Calculated properties

formula; symmetry; system; experiment; functional; remark; result
YB; R-3m; (01-18) surface; -; r2SCAN+D4; -; surface energy γ 1.27 J m-2
CdZn4Se5; I-4; -; -; r2SCAN; -; high-frequency dielectric constant ε_∞ (r2SCAN) 6.44
Sc2SbTe; P4/mmm; -; -; r2SCAN+rVV10; -; "shear modulus G 43 GPa; Young's modulus 107 GPa"
LuMn2; Cmcm; -; -; r2SCAN; -; mean atomic volume 18.3 A^3/atom
ZrPd2; I4/mmm; -; -; r2SCAN; -; "ρ_calc 9.79 g/cc; formation energy with respect to competing phases 11 meV per atom; cohesive energy E_c 5.41 eV per atom; total DOS at the Fermi energy 0.58 per eV per atom"
AgHg2AlTe4; I-4; (102) face; -; r2SCAN+rVV10; -; surface energy γ 0.35 J m-2
SnV2O6; P42/mnm; -; -; r2SCAN; -; "ρ_calc 5.55 g/cc; formation energy with respect to competing phases 36 meV per atom; cohesive energy E_c 5.64 eV per atom"
MgGa2SiN4; I-42m; -; -; DD-r2SCANH with spin-orbit coupling; -; smallest vertical gap relative to the band gap E_g, both from DD-r2SCANH 0.18 eV
GeO; P212121; -; GeO (phase not stated): formation enthalpy = -262 kJ/mol (298 K); r2SCAN+rVV10; -; formation energy from the elements -1.22 eV per atom
SbAs3Se6; P21/m; -; -; Boltzmann equation in r2SCAN+rVV10; -; r2SCAN Boltzmann-equation mean phonon linewidth relative to frequency at 300 K 11.23 %
Al2GeSe; P-4m2; -; -; HSE06; -; formation energy from the elements -0.42 eV per atom
thortveitite (Sc2Si2O7); -; -; density = 3.3 g/cm³ (thortveitite); HSE06; -; "calculated min. direct gap 6.57 eV; ρ_calc 3.39 g/cc; formation energy with respect to competing phases -26 meV per atom"
Sc4SbTe3; P63/mmc; -; -; r2SCAN+D4; -; net magnetization 0.00 μ_B/atom
Zr3RhO; Cmcm; temperature: 300; -; PBEsol; -; "4ph share of the total scattering rate of heat-carrying phonons in a PBEsol phonon BTE calculation at 300 K 5.0 %; Λ_50 (PBEsol phonon BTE, 300 K) 39.9 nm"
Li8SiO6; P63cm; -; -; Boltzmann equation in r2SCAN; -; "ratio of coherence conductivity κ_c to total lattice thermal conductivity κ_L at 300 K (BTE with the r2SCAN functional) 9.00 %; anisotropy factor κ_lat(max)/κ_lat(min) at T = 300 K from the BTE with the r2SCAN meta-GGA 1.15; lowest principal lattice thermal conductivity at 300 K from the phonon Boltzmann equation with r2SCAN force constants 7.87 W m⁻¹ K⁻¹; r2SCAN Boltzmann-equation mean phonon linewidth relative to frequency at 300 K 2.10 %; avg. lattice thermal conductivity (LTC) at 300 K with the r2SCAN meta-GGA 8.65 W m⁻¹ K⁻¹"
MgAlO(BO3); Pnma; -; -; G₀W₀@r2SCAN; -; "calculated G0W0+SOC direct band gap 8.05 eV; calculated E_g,dir − E_g (G0W0+SOC) 0.00 eV"
Ca3Ga11; Immm; -; -; r2SCAN+rVV10; -; "ρ_calc 5.44 g/cc; formation energy with respect to competing phases 45 meV per atom; cohesive energy E_c 3.26 eV per atom; total DOS at the Fermi energy 0.33 per eV per atom"
ZnBe2Se3; Cc; -; -; HSE06; -; mean atomic volume 18.9 A^3/atom
Li5Ga6; Cmmm; -; -; r2SCAN; -; "E_p,mid/E_p,max of the three principal plasma energies 0.74; solar absorptance α_s (flat surface) 33 %; visible light transmittance of a film 10 nm thick 24.7 %; plasmonic figure of merit −ε′/ε″ at 555 nm 0.09; reflectance at 555 nm 61 %; difference in reflectivity between polarization directions at a wavelength of 555 nm 37 points"
AuGeTe; Pmn21; -; -; optB86b-vdW; -; mean atomic volume 25.6 A^3/atom
GaMo4Te4Se4; F-43m; -; -; r2SCAN; the magnetic order is undecided; "largest atom-resolved magnetic moment 0.20 μB; net magnetization 0.04 T; E(lowest non-FM order) − E(FM) 0.0 meV per magnetic atom"
Co3(C2O4)(SeO3)2; C2/m; -; -; r2SCAN+U; -; net magnetization 0.00 μ_B/atom
Fe6GaAl; Cmmm; -; -; r2SCAN, harmonic; -; "highest frequency in the r²SCAN phonon dispersion 375 cm^-1; min. cell-doubling phonon freq. (r2SCAN, imaginary as negative) 10 cm^-1; r2SCAN ratio of the top to the bottom of the first phonon gap (1 if gapless) 1.1; volumetric heat capacity at 298 K in the harmonic approximation (r2SCAN) 3.1 MJ/(m³·K)"
Rb3In2As2; Immm; (013) surface; -; r2SCAN+rVV10; -; E_vac − E_F 2.36 eV
SrHfSiO5; C2/c; -; -; r2SCAN+rVV10; -; mean atomic volume 13.2 A^3/atom
TiGeSb; P4/nmm; -; -; r2SCAN; -; net magnetization 0.00 μ_B/atom
Sr2InF7; P21/c; -; -; r2SCAN; -; net magnetization 0.00 μ_B/atom
Tm3Ru2Ge3; Cmcm; -; -; PBEsol; -; formation energy from the elements -0.82 eV per atom
Cs6GaSb3; P21/m; -; volume = 44.01 Å³/atom (diffraction); r2SCAN; -; mean atomic volume 45.2 A^3/atom
B2 ScCo; -; -; -; r2SCAN, with independent particles; -; "film extinction coefficient at 193 nm 2.00; film refractive index at 193 nm 0.86"
Nb3B2; P4/mbm; -; -; r2SCAN; -; "reflectance at 555 nm 54 %; difference in reflectivity between polarization directions at a wavelength of 555 nm 1 points"
CdInSbSe; R3m; -; -; TASK; -; calculated min. direct gap minus E_g (TASK mGGA) 0.00 eV